Calculated properties

C49 TiSi₂, (100) biaxial strain, ε = -2% by AM05 -> atomic volume 13.4 A^3/atom [measured: unstrained TiSi2 (Fddd): volume = 14.14 Å³/atom (diffraction)]
Nb₂B (space group #160) by DFT (PBEsol) -> atomic volume 13.9 A^3/atom
Rb₂Ra₂S₃ (space group #12) by r2SCAN meta-GGA -> highest Γ-point phonon frequency of the simulation cell 209.7 cm-1
As (space group Cmce) by r²SCAN+D3(BJ) -> atomic volume 23.4 A^3/atom [measured: volume = 22.43 Å³/atom (diffraction)]